monoclinic ordered Ge0.5Si0.5O2 (space group C2) / HSE06 / calculated band gap 5.8 eV
BiSb3S6, sheet / LDA / ionization energy 6.0 eV
rhombohedral LuGa2AlO6 (space group R3) / PBE / lowest optical phonon at the zone centre (negative if imaginary) 133.1 cm⁻¹
monoclinic ordered PtGe0.125Si0.875 (space group Pm) / SevenNet-l3i5 (machine-learned potential) / volume 16 Å³ per atom
SnGeSi2O8 (space group Pm) / B3LYP / calculated band gap 4.1 eV
orthorhombic BaPbTi2O6 (space group Amm2), -1.6% [001] uniaxial strain / PBEsol / energy relative to the unstrained cell 1.816 meV/atom / uniaxial stress, positive in tension -2.663 GPa
trigonal ordered AlSe0.75S0.25 (space group P3m1) / PBEsol+D3(BJ) / calculated smallest direct gap 2.119 eV
monoclinic CoAu2Cu (space group C2/m), external pressure of 6 GPa / PBEsol / volume 14 Å³ per atom
orthorhombic FeCo2Pd (space group Pmmm) / LDA / magnetic moment 1.5 μB per atom
rhombohedral GeAs2S2Te2 (space group R3m) / rev-vdW-DF2 (remark: doubtful: the gap is so narrow that the bands may be crossed or inverted) / calculated smallest direct gap 0.091 eV
rhombohedral ZrWSiN (space group R3m) / LDA / formation energy -0.7 eV per atom
Ge5Si9 (space group Imm2) / Tersoff (force field) / volume 21 Å³ per atom
rhombohedral ordered Ge2Sn0.5Si0.5N4 (space group R3m), ε_biax = +1% in the (0001) plane / r2SCAN / electron effective mass 0.46 electron masses
fcc silver / PBE / density of states within about 0.2 eV of the Fermi level 0.275 states/eV per atom / mean Fermi velocity 13.90 10⁵ m/s / shear modulus (Hill average) 27.08 GPa / Young's modulus (Hill average) 73.94 GPa / elastic constant C11 110.8 GPa / elastic constant C12 81.66 GPa; vs experiment: shear modulus = 28.6 GPa, Young's modulus = 75.8 GPa (298 K), C11 = 122.2 GPa (single crystal), C12 = 92 GPa (cubic, 298 K)
W4TaSi7 (space group Amm2), at 4 GPa / LAK / calculated band gap 0.0 eV
tetragonal Ag3Cu3N2 (space group P-4m2), -0.75% [110] uniaxial strain / PET-OMat-S (machine-learned potential) / volume 17 Å³ per atom
ScTeCl, sheet, +1% uniaxial strain along a shortest lattice vector / PET-OMAD-S (machine-learned potential) / energy relative to the unstrained cell 0.175 meV/atom / uniaxial stress, positive in tension 0.120 N/m
monoclinic ordered Hf0.125Ti0.875Si0.875Ge0.125 (space group Pm) / PBE / density of states within about 0.4 eV of the Fermi level 0.405 states/eV per atom
trigonal molybdenum monocarbide (space group P3m1) / PBE (remark: doubtful: it includes the strain energy of another functional's geometry) / formation energy 0.2 eV per atom; vs experiment: MoC (phase not stated): formation enthalpy = -28.5 kJ/mol (298.15 K)
trigonal hafnium ditelluride (space group P-3m1), (0001) in-plane biaxial strain of +3.6%, no out-of-plane cell relaxation / LDA / density of states within about 0.2 eV of the Fermi level 0.251 states/eV per atom / mean Fermi velocity 4.055 10⁵ m/s
TaWCo6 (space group P-6m2) / EAM (force field) / elastic constant C11 127.7 GPa / elastic constant C12 388.2 GPa / elastic constant C13 144.2 GPa / elastic constant C33 355.1 GPa / elastic constant C44 47.18 GPa
tetragonal lead iron tantalate (space group P4/mmm) / AM05 (remark: not the ground state) / density of states within about 0.2 eV of the Fermi level 0.290 states/eV per atom / spin polarisation near the Fermi level -44.66 % / largest spin moment on one atom 3.119 μB; vs experiment: Pb2FeTaO6 (alloy, R3m): ordered moment = 3.08 μB (for Fe, 10 K, neutron powder diffraction)
tetragonal CrFeZn2 (space group P4/mmm) / r2SCAN (remark: not the ground state) / density of states within about 0.2 eV of the Fermi level 0.423 states/eV per atom / mean Fermi velocity 4.398 10⁵ m/s / spin polarisation near the Fermi level -41.71 % / largest spin moment on one atom 3.200 μB
trigonal VGe2Sb (space group P3m1), external pressure of 6 GPa / rev-vdW-DF2 / volume 21 Å³ per atom
rhombohedral CaFe2HfO6 (space group R32) / PBEsol / magnetic moment 0.6 μB per atom
beta-titanium / AM05 / density of states within about 0.2 eV of the Fermi level 2.297 states/eV per atom / mean Fermi velocity 2.979 10⁵ m/s
hexagonal BTaC2 (space group P6_3mc) / PET-OMat-S (machine-learned potential) (remark: without LO-TO splitting) / highest zone-center phonon 837 cm⁻¹
tetragonal TiNbCo4Al2 (space group P4/mmm) / PET-OMat-S (machine-learned potential) / volume 13 Å³ per atom
AsSbSTe2, atomically thin sheet / r2SCAN+D3(BJ) (remark: doubtful: the k-points may have missed a band edge, or a crossing of bands) / electron affinity 4.8 eV
trigonal Au2In6Sn (space group P-3m1), P3m1 configuration, 33% heteroatomic pairs / LAK (remark: doubtful: it includes the strain energy of another functional's geometry) / energy relative to the P-3m1 order with 33% unlike pairs 1.237 meV/atom
cubic ordered BaZr0.5Ti0.5O3 (space group Fm-3m), ε_biax = +4.5% in the (001) plane / PBEsol / volume 14 Å³ per atom
cubic ThRu2 (space group Fd-3m) / LDA / density of states within about 0.2 eV of the Fermi level 1.182 states/eV per atom